Computed values

crystal  space group  system  theory  remark  result  measured
In2Al2AsBi3  P-4m2  constrained to the In2Al2AsSb3 lattice  PBE0  doubtful: the run may have ended in a false, metastable or unconverged electronic or spin state  computed energy band gap 0.00 eV  -
B2CTe  I-42d  -  LMBJ  -  reciprocal of the direction-averaged inverse hole effective mass 0.454 m_e  -
InNi5  P-62m  -  SevenNet-0 (machine-learned potential)  -  Voigt–Reuss–Hill shear modulus 50.52 GPa; E_Hill 136.4 GPa; elastic stiffness coefficient c11 193.4 GPa; elastic stiffness coefficient c12 111.6 GPa; elastic stiffness coefficient c13 123.7 GPa; elastic stiffness coefficient c33 287.2 GPa  -
AgTa2F12  P-1  -  vdW-DF3-opt2  -  mean density of states in a window of roughly ±0.4 eV centred on E_F 0.214 states/eV per atom  -
AlB2-type VB2  P6/mmm  -  TPSS  -  ΔH_f -0.78 eV per atom  formation enthalpy -212 kJ/mol (at 298 K, by solute-solvent drop calorimetry)
Ba2Ag5BiS6  C2/m  -  PBEsol  -  Debye temperature from elastic wave velocities 220.2 K  -
Sr3PBr3  Pm-3m  -  r2SCAN  without LO-TO splitting  top zone-centre optical mode 194 cm^-1  -
MoW3S4O4  Pm  uniaxially strained by -1% along [100]  rVV10  without LO-TO splitting  top zone-centre optical mode 607 cm^-1  -
SnInAg  Ima2  -  r2SCAN  -  mean density of states in a window of roughly ±0.2 eV centred on E_F 0.395 states/eV per atom  -
AlZnSbTe  R3m  -  PBEsol  -  lowest optical phonon frequency at Γ (imaginary shown as negative) 43.80 cm^-1  -
AgSrSi  I-4m2  -  LDA  doubtful: it includes the strain energy of another functional's geometry  ΔH_f -0.36 eV per atom  -
IrIn6  P4/mmm  -1.5% biaxial strain in the (110) plane  r2SCAN  -  relative change in the (110) interplanar spacing 2.171 %  -
Sc2Si  P-3m1  -  r²SCAN+D3(BJ)  -  mean density of states in a window of roughly ±0.2 eV centred on E_F 1.008 states/eV per atom; mean magnitude of the group velocity on the Fermi surface 2.147 10⁵ m/s  -
TiTa4C2N3  P3m1  -  HSE06  -  computed energy band gap 0.00 eV  -
In8AuNi3  Pm-3m  -  LDA  -  ΔH_f -0.20 eV per atom  -
Ru3Co2Al5  P4/mmm  -  PBEsol  -  computed energy band gap 0.00 eV  -
MoTa4  C2/m  -  HSE06  doubtful: it includes the strain energy of another functional's geometry  ΔH_f -0.06 eV per atom  -
Ni2Te  Cmcm  (010) plane strained biaxially by +1.5%, remaining dimensions unchanged  PBEsol+DMFT  -  largest long-lived d-shell local moment in the paramagnetic state 0.176 μB; largest instantaneous d-shell magnetic moment 1.014 μB; quasiparticle mass enhancement factor m*/m_b 1.606  -
CdAgLaSb2  P3m1  under 3 GPa pressure  PET-OMat-S+D3(BJ) (machine-learned potential)  -  average volume per atom 26.5 A^3/atom  -
Ru4Sr2Ge2AsP  Amm2  +1% isotropic strain within the (100) plane  r2SCAN  -  average volume per atom 19.2 A^3/atom  -
Au4Ta  C2/m  constrained to the VAu4 lattice  SevenNet-l3i5 (machine-learned potential)  -  largest normal-mode wavenumber at the simulation cell's Brillouin-zone center 146.1 cm^-1  -
SrMg2As2  I4/mmm  -  sX-LDA  -  computed direct band gap 1.474 eV  -
Hf2Se4I3Br  P1  -  BEEF-vdW  -  reciprocal of the direction-averaged inverse hole effective mass 2.370 m_e; HfSe2I2–HfSe2Br2 mixing energy (C2/m endmembers as reference) 4.487 meV/atom  -
Al2Pd4YLa  P-6m2  -  PET-OMat-S (machine-learned potential)  -  lowest optical phonon frequency at Γ (imaginary shown as negative) 62.08 cm^-1  -
Sn3Ba2O8  C2/m  +1.5% isotropic strain within the (001) plane  PBEsol+D3  -  computed energy band gap 1.98 eV  -
Zr3Si  Pm-3n  -  r2SCAN  -  ΔH_f -0.36 eV per atom  Zr3Si (P42/n): formation enthalpy -52 kcal/mol, or -0.564 eV/atom (single crystal, 298.15 K)
CuInTe2  I-42d  -1.5% biaxial strain in the (110) plane, other dimensions held  r2SCAN  without LO-TO splitting  top zone-centre optical mode 180 cm^-1  -
Ag2Na2Br3I  P4/mmm  -  SG4  -  ΔH_f -0.87 eV per atom  -
Au3K2Cs  P4/mmm  -  TASK  -  average electron effective mass 0.31 m_e  -
Ca6S5Se  C2/m  at 2 GPa  PBEsol  -  average volume per atom 22.1 A^3/atom  -
AlCo7  Fm-3m  uniaxially strained by +0.75% along [001]  LDA  -  mean density of states in a window of roughly ±0.2 eV centred on E_F 1.473 states/eV per atom; spin polarization around the Fermi energy -57.33 %; highest spin moment of any atom 1.418 μB  -
matlockite-type BaFCl  P4/nmm  +3.6% [001]/[110] shear strain  r²SCAN+D4  -  lowest optical phonon frequency at Γ (imaginary shown as negative) 82.35 cm^-1; direction-averaged optical dielectric constant 2.829; n_avg (long-wavelength limit, mean over directions) 1.682  unstrained BaFCl (tetragonal, P4/nmm): refractive index 1.64 (single value)